Calculated properties

| Compound | Space group | Case | measured | Functional | Result |
|---|---|---|---|---|---|
| K2 Pt1 S2 | #36 | - | K2 Pt1 S2 (Immm): volume = 23.82 Å³/atom (diffraction) | r²SCAN | volume per atom 24.9 Å^3/atom |
| In1 S3 Sc1 | #11 | uniaxial [010] strain of +1.5% | - | HSE06+D3 | calculated minimum vertical band gap 2.892 eV; energy relative to the unstrained structure 1.812 meV/atom; uniaxial stress (+ tensile, − compressive) 1.256 GPa |
| TaAgAl | I4mm | - | - | PET-OMat-S (machine-learned potential) | formation enthalpy -0.05 eV atom⁻¹ |
| Nb2Ni4Al3Ge3 | I4/mmm | at 5 GPa | - | HISS | calculated electronic band gap 0.00 eV |
| Li5 Pd1 | #189 | - | - | PBEsol | softest optical mode frequency at q = 0 (negative if unstable) 120.3 cm-1 |
| C4 Ca3 Fe4 La1 | #107 | -1.5% (100) biaxial strain | - | PBEsol | density of electronic states g(E) within roughly 0.4 eV on either side of the Fermi level 0.788 states/eV per atom; energy relative to the unstrained structure 4.013 meV/atom; average in-plane stress (tensile positive) -2.709 GPa |
| Ca4 N6 Sb1 Ta1 | #5 | - | - | PBEsol | volume per atom 15.5 Å^3/atom |
| Al1 Ga1 N2 Y6 | #225 | - | - | PBEsol | density of electronic states g(E) within roughly 0.2 eV on either side of the Fermi level 0.380 states/eV per atom |